{"formula": "NaScO2", "sg": "R-3m", "case": "Cd substituting for Na, under +4.5% of biaxial strain in the (0001) plane, 1 in 7", "xc": "DFT (PBEsol)", "computed largest gap near EF [eV]": 2.687, "computed energy separation between the highest filled and lowest empty states [eV]": 0.000}
{"formula": "β-AlNi", "case": "(101) surface plane, 12.2 Å film", "xc": "DFT (PBE)", "remark": "doubtful: it includes the strain energy of another functional's geometry", "E_surf [J/m^2]": 1.5}
{"formula": "HfO2", "sg": "Pca21", "case": "(100) surface, 7.8 Å film", "xc": "MACE-MPA-0 (machine-learned potential)", "E_surf [J/m^2]": 2.6}
{"formula": "BiNaSe2", "sg": "R3m", "case": "(11-20) surface plane, 9.8 Å film", "xc": "HSE06@PBE", "E_vac − E_CBM [eV]": 3.6}
{"formula": "AgCu2Ni", "sg": "P4mm", "case": "(110) surface plane, 7.6 Å film", "xc": "r2SCAN meta-GGA", "computed electronic band gap [eV]": 0.0}
{"formula": "CdMgTe3Zn", "sg": "P3m1", "case": "(11-20) surface plane, 6.8 Å film", "xc": "PBE0@PBE", "ionization potential (IP) [eV]": 6.3}
{"formula": "Bi2MnTe4", "sg": "R-3m", "case": "substitutional Cu impurity at the Mn site, 1 in 4", "xc": "PBE+D3(BJ)", "unit-cell parameter a [Å]": 4.251, "lattice parameter c [Å]": 40.15, "average distance from the impurity site to the 6 nearest atoms [Å]": 2.821, "ΔV/V (per-atom volumes) [%]": -1.844}
{"formula": "InN6Sc5", "sg": "P-3m1", "case": "neutral Sc vacancy (site 1 of 3), 36-atom cell, from the pure elements", "xc": "DFT (PBEsol)", "remark": "doubtful", "formation enthalpy [eV]": 9.7}
{"formula": "ordered In0.5Ga0.5S", "sg": "P3m1", "case": "free-standing 2D crystal, 2 layers", "xc": "PBE+D3(BJ)", "average nearest-neighbour interatomic distance [Å]": 2.447, "out-of-plane distance between the outermost atoms [Å]": 12.86, "average interlayer spacing [Å]": 7.920}
{"formula": "ordered Hf0.75Zr0.25O2", "sg": "P-4m2", "case": "neutral Hf vacancy (site 2 of 2), 48-atom cell, from the pure elements", "xc": "DFT (PBEsol)", "formation enthalpy [eV]": 16.6}
{"formula": "bcc Fe", "case": "(111) surface plane, 8.2 Å film", "xc": "DFT (PBE)", "net magnetization [μB/atom]": 2.5}
{"formula": "HfZrO4", "sg": "Pc", "case": "S substituting for O (site 4 of 4), 1 in 16", "xc": "DFT (PBE)", "remark": "doubtful: it includes the strain energy of another functional's geometry", "energy of substitution [eV]": 4.7}
{"formula": "AlCu2GaO4", "sg": "Pnnm", "case": "(001) surface plane, 7.3 Å film", "xc": "HSEsol", "E_vac − E_CBM [eV]": 3.2}
{"formula": "ordered Sc0.5Ga0.5N", "sg": "P3m1", "case": "(11-20) surface plane, 6.7 Å film", "xc": "DFT-LDA", "remark": "doubtful: it includes the strain energy of another functional's geometry", "E_surf [J/m^2]": 1.7}
{"formula": "InAlN2", "sg": "Pmn21", "case": "(010) surface, 17.7 Å film", "xc": "DFT (PBE)", "electron work function [eV]": 5.0}
{"formula": "ordered W0.5Mo0.5Se2", "sg": "C2/m", "case": "free-standing 2D crystal, 1 layer", "xc": "r2SCAN+D3(BJ)", "cleaving energy [J/m^2]": 0.5}
{"formula": "AlN", "case": "substitutional Ge impurity at the Al site in a sheet, 1 in 16", "xc": "SCAN", "remark": "doubtful: the k-mesh, or the interpolation on it, may be too coarse", "total magnetic moment per cell [μ_B]": 0.500, "largest atomic spin magnetic moment [μ_B]": 0.038}
{"formula": "ordered In0.5Ga0.5Se", "sg": "P-3m1", "xc": "PBE+D3(BJ)", "bulk elastic modulus [GPa]": 28}
{"formula": "Hf2N3Ti", "sg": "Immm", "case": "(001) surface plane, 14.0 Å film", "xc": "DFT (PBEsol)", "electron work function [eV]": 3.5}
{"formula": "WPSb", "sg": "Cmc21", "case": "(010) surface, 12.1 Å film", "xc": "DFT (PBEsol)", "remark": "doubtful", "N(E) within ~0.2 eV of EF [states/eV per atom]": 0.363}
{"formula": "BiSSbTe2", "sg": "R3m", "xc": "LDA+SOC", "remark": "doubtful: the gap is so narrow that the bands may be inverted", "average electron effective mass [m_0]": 0.08}
{"formula": "Ga3Nb", "sg": "Fmmm", "xc": "DFT (PBE)", "volume [Å3/atom]": 16, "lab value": "Ga3Nb (I4/mmm): volume = 15.65 Å³/atom (293 K, diffraction)"}
{"formula": "O3PbS", "case": "free-standing 2D crystal", "xc": "HSEsol", "ionization potential (IP) [eV]": 6.6}
{"formula": "As2BaCo2", "sg": "I4/mmm", "case": "(101) surface plane, 7.4 Å film", "xc": "DFT (PBEsol)", "largest atomic spin magnetic moment [μ_B]": 0.001}